When CdTa₂O₆ (P4₂/mnm, No. 136) is calculated with DFT (r2SCAN), the net magnetic moment is 0.00 μB per atom. When CoSc₉Al₂Ta₃Nb₉O₄₈ (P1, No. 1) is calculated with DFT (r2SCAN) (remark: the magnetic order is undecided), the net magnetic moment is 0.06 μB per atom. We ran r²SCAN+rVV10 on Mg₂NiS₂O₆F₈ (C2/m, No. 12) and found that its density is 2.98 g/cm³, its energy above competing phases is 129 meV/atom and its cohesive energy is 4.20 eV/atom. When PON (I212121) is calculated with r²SCAN+rVV10, the calculated band gap is 5.71 eV. We ran RPBE on Bi₃S₄ (R3̄m, No. 166) (remark: on (0001)) and found that its potential of zero charge in RPBE is -0.27 V and its double layer's capacitance in RPBE is 12.4 μF/cm². When Ni₅Pd₄ (C2/m, No. 12) is calculated with DFT (r2SCAN), the volume is 12.8 Å³ per atom. We ran r²SCAN, against HSE06's band edges on N incorporated on the O sublattice in phenakite-type Be₂GeO₄ and found that its defect's donor level, below the conduction-band bottom is 4.86 eV, its defect's acceptor level, above the valence-band top is 3.60 eV and its depth of N's deepest level is 2.61 eV. When SrMn3GaAl7Te16 (P1) is calculated with hybrid DFT (HSE06) (remark: the magnetic order is undecided), the net magnetic moment is 0.18 μB per atom. When YRu2Sb (Fm-3m) is calculated with r²SCAN+rVV10, the density is 9.86 g/cm³, the energy above competing phases is 239 meV/atom and the cohesive energy is 5.58 eV/atom. When LaPd₂Ga₃(112̄0) (P6/mmm, No. 191) is calculated with DFT-PBEsol, the work function is 4.03 eV. We ran hybrid DFT (HSE06) on AsO2 (Pnma) and found that its calculated least direct gap is 5.73 eV and its calculated band gap with spin-orbit coupling is 5.53 eV. When YWN₃ (C2/c, No. 15) is calculated with DFT (r2SCAN), the density is 6.88 g/cm³, the energy above competing phases is 16 meV/atom and the cohesive energy is 6.49 eV/atom. Experiment gives Sb2Se3 (phase not stated) a band gap of 1.2 eV (direct, approximate). When Sb₂Se₃ (C2/m, No. 12) is calculated with HSE06+D3, the calculated band gap is 0.70 eV. When CrZr₁₅O₆N₁₈ (R3, No. 146) (spin-paired calculation) is calculated with DFT (r2SCAN), the formation energy is -2.09 eV per atom. When Sr₂P (R3̄m, No. 166) is calculated with DFT (r2SCAN) (remark: the magnetic order is undecided), the largest atomic moment is 0.07 μB, the magnetisation is 0.07 T and the size of the spin polarisation at Fermi level is 30 %. We ran DFT (r2SCAN) on Fe6Sn2N (I4/mmm) and found that its largest atomic moment is 2.73 μB, its magnetisation is 0.00 T, its size of the spin polarisation at Fermi level is 0.00 % and its lead of parallel spins over the best other order is -83.2 meV per magnetic atom. When VRh4Zn4Ga (Amm2) is calculated with DFT (r2SCAN), the formation energy is -0.45 eV per atom. We ran r²SCAN+rVV10 on GaAlGe₂TeSe (R3m, No. 160) and found that its net magnetic moment is 0.00 μB per atom. We ran r²SCAN+U on MnW₃O₁₂ (P1̄, No. 2) (element: O, face: (0 0 1)) and found that its energy of a vacancy of O in a face is -1.13 eV. When Cu₂HfSi₂S₆ (C2, No. 5) is calculated with hybrid DFT (HSE06), the calculated band gap is 1.98 eV. When Mg₁₆TeSe₁₂S₃(112̄1) (P6₃/mmc, No. 194) is calculated with DFT (r2SCAN), the surface energy is 0.58 J/m². We ran r²SCAN+rVV10 on Mg4Sc3Sb2N9 (C2/m) and found that its shear modulus is 149 GPa and its Young's modulus is 352 GPa. When TlGe₂PH₄Cl₆ (P2₁, No. 4) is calculated with r²SCAN+rVV10, the shear modulus is 6 GPa and the Young's modulus is 16 GPa. We ran G0W0 from r²SCAN on ZnHfN₂ (P3m1, No. 156) (start: r²SCAN, carriers: holes) and found that its hole mass by G0W0, in the lightest direction is 0.45 mₑ, its hole mass by G0W0, in the heaviest direction is 2.13 mₑ, its assured density-of-states mass of the holes by G0W0 is 0.68 mₑ, its complexity factor of the holes by G0W0 is 1.2 and its assured complexity factor of the holes by G0W0 is 1.2. We ran RPBE on Nd₂Fe₉Al₈(101̄1) (R3̄m, No. 166) and found that its adsorption energy of N by RPBE is -1.05 eV. We ran hybrid DFT (HSE06) on Ba₃O₂(O₂) (I4/mmm, No. 139) and found that its calculated least direct gap is 3.05 eV and its calculated band gap with spin-orbit coupling is 2.68 eV. When the (111) surface of PtCu3 (Pm-3m) is calculated with DFT (r2SCAN), the surface energy is 1.61 J/m². When Li₁₂WMo₅O₂₄ (P1, No. 1) is calculated with hybrid DFT (HSE06), the net magnetic moment is 0.00 μB per atom. When Th3P4-type Th₃As₄ (face: (3 1 0)) is calculated with r²SCAN+rVV10, the surface energy of the lowest termination of (310) is 1.30 J/m². Experiment gives LaTaO4 (P21/c) a highest zone-centre phonon of 832 cm⁻¹ (polycrystal, 97.5% dense, infrared reflectivity fit). When LaTaO₄ (P2₁, No. 4) is calculated with DFT (r2SCAN) (remark: without LO-TO splitting), the highest zone-center phonon frequency is 884 cm⁻¹. When TaSeCl (P2₁/m, No. 11) is calculated with vdW-DF-cx, the net magnetic moment is 0.00 μB per atom. We ran r²SCAN+rVV10 on RbYSn₂O₆ (P2₁/c, No. 14) and found that its density is 6.05 g/cm³, its energy above competing phases is 67 meV/atom and its cohesive energy is 5.31 eV/atom.